Calculated properties

We ran DFT-r2SCAN on tetragonal Sr$_2$IrO$_4$ in I4/mmm and found that its bulk modulus is 148 GPa. As measured, Sr2IrO4 (I41/acd) has a bulk modulus of 162 GPa (20 K, synchrotron powder XRD in a diamond anvil cell with helium). When Sc2InGa2N5 in P-1 (P-1 order with 56% unlike pairs) is calculated with DFT-r2SCAN, the mean electron mass is 0.55 m_e. We ran PET-OMat-S (machine-learned potential) on tetragonal LaPtGe$_2$Si in I4mm and found that its lowest optical phonon at the zone centre (negative if imaginary) is 86.50 cm⁻¹. We ran DFT-HSE06 on As4SeS in P-3m1 (remark: doubtful: it includes the strain energy of another functional's geometry) and found that its energy of formation is 0.0 eV/atom. We ran MACE-MPA-0 (machine-learned potential) on orthorhombic Sr$_4$TiCoO$_8$ in Cmmm (at a pressure of 4 GPa) and found that its volume is 13 Å³/atom. We ran PET-OMAD-S (machine-learned potential) on Ta4Mo3 in I4mm (remark: without LO-TO splitting) and found that its top optical phonon is 253 cm-1. We ran DFT-PBEsol on cubic Bi$_3$AlO in Pm$\bar{3}$m and found that its density is 9.487 g/cm³, its mean distance to the nearest neighbour is 2.650 Å, its lattice constant a is 4.895 Å and its mean distance from the Bi site to its 2 nearest neighbours is 2.447 Å. We ran PET-MAD-S 1.6 (machine-learned potential) on CaCu4P2 in Cmmm and found that its shear modulus (Hill average) is 52.34 GPa, its Young's modulus (Hill average) is 128.2 GPa, its Poisson's ratio (Hill average) is 0.225, its longitudinal speed of sound in a polycrystal is 5.001 km/s, its transverse speed of sound in a polycrystal is 2.980 km/s and its elastic Debye temperature is 404.3 K.